AgSb3 (Pm-3m, cubic); PBE; calculated band-gap energy 0.00 eV
SnGe2CSi8 (C2); PBE; calculated band-gap energy 0.00 eV
(100)-oriented Ni2GaAs surface (Pmn21, orthorhombic), 10.4 Å film; PBE; calculated band-gap energy 0.00 eV
Sn2SiGeO8 (Immm, orthorhombic); r²SCAN; calculated band-gap energy 2.19 eV
(10-10)-oriented cinnabar-type mercury(II) selenide surface (P3121, trigonal), 9.8 Å film; LDA; calculated band-gap energy 0.93 eV; vs experiment: bulk HgSe (F-43m): band gap = 0.0 eV (zero-gap material)
(001)-oriented monoclinic zirconium(IV) oxide surface, 5.2 Å film; r²SCAN; calculated band-gap energy 4.40 eV; vs experiment: bulk ZrO2 (P21/c): band gap = 5.5 eV
ScZnInO4 (R3m, rhombohedral); revPBE; calculated band-gap energy 1.97 eV
Sb3GaSe2Te4 (Cm, monoclinic), two-dimensional crystal, 1 layer; PBE+D3(BJ) (remark: doubtful: the gap is so narrow that the bands may be crossed or inverted); calculated band-gap energy 0.07 eV